Simulation summary

formula, space group, system, experiment, method, result
BaRhSb2, Cmcm, -, -, r2SCAN+rVV10, formation energy per atom -0.89 eV atom⁻¹
BaO₃Te, "P2₁/m, No. 11", -, "smallest direct gap 3.8 eV (powder, diffuse reflectance), band gap 3.7 eV (powder, diffuse reflectance)", HSE06+D3, calculated min. direct gap 3.80 eV; calculated band gap in the presence of spin-orbit coupling 3.78 eV; D_calc 5.80 g/cm3; decomposition energy (negative if stable) -20 meV atom⁻¹
CaBi2Te4, R-3m, -, -, vdW-DF-cx, formation energy per atom -0.62 eV atom⁻¹
CaSn3, Pm-3m, (211) surface, -, r²SCAN, specific surface energy 0.53 J/m2
CaO₅Sr₄, "I4/m, No. 87", -, -, r²SCAN, r2SCAN electronic dielectric constant 3.52
Co₆Ni₅, "P-1, No. 2", -, -, r²SCAN, bulk modulus 220 GPa
Hg2ZnSe3, Cc, -, -, "derived from HSE06, and from the study of doping limits (r2SCAN+rVV10, against HSE06's band edges)", doping-limit window width 1.33 eV
PbSe₂, "I4/mcm, No. 140", -, -, r²SCAN, cell volume per atom 27.3 Å^3/atom